Simulation summary

BaSr$_3$Pu$_2$N$_6$ (barium strontium plutonium nitride) in C2/m, no. 12 / DFT-r2SCAN / volume 17.8 Å³/atom
Ba$_4$OS$_3$ in Pmm2, no. 25 / r2SCAN+rVV10 / volume 30.1 Å³/atom
C$_6$H$_{16}$Cl$_4$N$_2$O$_4$Pd in P-1, no. 2 / r2SCAN+rVV10 / volume 10.9 Å³/atom; vs expt.: volume 11.65 Å³/atom (296 K, diffraction)
SrMgRhSn$_2$ intermetallic in P4/nmm, no. 129 / DFT-r2SCAN / volume 24.9 Å³/atom
La$_3$Ag$_2$In$_9$ intermetallic in Immm, no. 71 / DFT-r2SCAN / volume 25.8 Å³/atom
Cr$_3$Al intermetallic in Immm, no. 71 / DFT-r2SCAN / volume 13.3 Å³/atom
ZrNi$_5$Si$_2$ (zirconium nickel silicide) in Immm, no. 71 / DFT-r2SCAN / volume 12.4 Å³/atom
Ba$_3$Fe$_2$RhO$_9$ (barium iron rhodium oxide) in P-3m1, no. 164 / r2SCAN+U / volume 13.1 Å³/atom
LaCu2Zn in R3m / DFT-r2SCAN / volume 19.5 Å³/atom
RbBa$_2$Cr$_2$Cl$_{11}$ (rubidium barium chromium chloride) in I4/mmm, no. 139 / r2SCAN+U+rVV10 / volume 27.6 Å³/atom
Y$_2$PdAuAl$_4$ intermetallic in Amm2, no. 38 / DFT-r2SCAN / volume 19.1 Å³/atom
BaZn$_3$ intermetallic in Pmmn, no. 59 / DFT-r2SCAN / volume 24.4 Å³/atom